spinel CdSc2S4 | LDA | average volume per atom: 21 A^3/atom
Sn4As3 (R-3m) | LAK | average volume per atom: 28 A^3/atom [measured: volume = 24.76 Å³/atom (diffraction)]
spinel mercury chromium selenide | BLYP | average volume per atom: 25 A^3/atom
indium(III) chloride (InCl3) (#12) | optB88-vdW | average volume per atom: 27 A^3/atom
gold(III) chloride (AuCl3) (#14) | vdW-DF-cx | average volume per atom: 27 A^3/atom [measured: volume = 26.81 Å³/atom (diffraction)]
Heusler Ni2NbGa | HSEsol | average volume per atom: 13 A^3/atom
iron pyroborate (Fe2B2O5) (#2) | RPBE | average volume per atom: 10 A^3/atom
Ba6BiB3S12 (#14) | SCAN | average volume per atom: 26 A^3/atom [measured: volume = 25.68 Å³/atom (293 K, diffraction)]
diiron arsenide (Fe2As) (#129) | r2SCAN+rVV10 | average volume per atom: 14 A^3/atom [measured: volume = 13.10 Å³/atom (diffraction)]
α-lithium orthoborate | revPBE | average volume per atom: 9 A^3/atom [measured: volume = 8.74 Å³/atom (diffraction)]
orthorhombic perovskite scandium aluminate | BEEF-vdW | average volume per atom: 10 A^3/atom [measured: volume = 9.30 Å³/atom (293 K, diffraction)]
copper diphosphide (CuP2) (#14) | LDA | average volume per atom: 15 A^3/atom [measured: volume = 16.14 Å³/atom (diffraction)]